Formula  Symmetry  Case  Theory  Remark  Result  expt.
rhombohedral ordered InP$_{0.4}$As$_{0.6}$  R3m  -  HSE06  -  theoretical minimum direct energy gap 0.703 eV  InP0.4As0.6 (alloy, F-43m): band gap = 0.79 eV (film, 77 K, photoluminescence)
cubic C4 Ta1 Zr3  Pm-3m  -  HSE06  doubtful: it includes the strain energy of another functional's geometry  heat of formation -0.96 eV atom⁻¹  -
cubic Ba3 Mg1 N1  Pm-3m  -  PET-MAD-S 1.6 (machine-learned potential)  -  bulk modulus B 30 GPa  -
tetragonal Ba2 Cu1 N1 Pt1  P4/mmm  -  HSEsol  -  theoretical band gap 0.00 eV  -
rhombohedral ordered Cd$_{0.4}$Hg$_{0.6}$Te  R3m  -2% isotropic strain within the (0001) plane  HISS  -  theoretical band gap 0.77 eV  -
trigonal Al5 As5 Ga1 P1  P3m1  +2.4% (0001) biaxial strain, out-of-plane dimension fixed  evGW0@r2SCAN  -  theoretical minimum direct energy gap 2.074 eV  -
rhombohedral Br5 Cu1 Li4  R3m  -  PET-OMat-S (machine-learned potential)  -  heat of formation -1.41 eV atom⁻¹  -
rhombohedral Ba1 Cu2 Ga1  R-3m  -  SCAN  -  mean density of states in a window of roughly ±0.2 eV centred on E$_{F}$ 0.463 states/eV per atom; mean carrier speed at the Fermi energy 6.170 10⁵ m/s  -
W3MoC4  P-6m2  -  mBEEF  doubtful: it includes the strain energy of another functional's geometry  heat of formation -0.09 eV atom⁻¹  -
orthorhombic Ag1 Ba6 Pt1  Amm2  with the lattice vectors of Ca$_{6}$PtAg  LDA  -  mean density of states in a window of roughly ±0.2 eV centred on E$_{F}$ 0.897 states/eV per atom  -
tetragonal Mg2 Sc1 Sn1  P4/mmm  +1.2% isotropic strain within the (001) plane  r2SCAN  -  frequency of the lowest Γ-point optical mode (negative values denote imaginary frequencies) 142.1 cm-1  -
orthorhombic Ag1 Au1 La4 Mg6  Fmm2  -  PBEsol  -  mean density of states in a window of roughly ±0.4 eV centred on E$_{F}$ 0.842 states/eV per atom; Hill-averaged shear modulus G$_{H}$ 21.16 GPa; Hill Young's modulus E$_{H}$ 54.33 GPa; ν (Hill average) 0.284; speed of sound (longitudinal, polycrystalline) 3.598 km s⁻¹; polycrystalline transverse sound velocity 1.976 km s⁻¹  -
tetragonal ordered GaP$_{0.25}$As$_{0.5}$Sb$_{0.25}$  I-4  -  r2SCAN  -  volume per atom 23.5 A^3/atom  -
orthorhombic As1 Mo1 P3 Ta3  Amm2  -  r2SCAN-L  -  mean density of states in a window of roughly ±0.2 eV centred on E$_{F}$ 0.386 states/eV per atom  -
rhombohedral Cu2 I6 Te1  R-3  -  PET-OMat-S+D3(BJ) (machine-learned potential)  without LO-TO splitting  highest optical phonon frequency at Γ 181 cm-1  -
davemaoite (CaSiO$_{3}$)  Pm-3m  uniaxial strain ∥ [001]: +2%  MACE-MPA-0+D3(BJ) (machine-learned potential)  -  frequency of the lowest Γ-point optical mode (negative values denote imaginary frequencies) 216.9 cm-1  -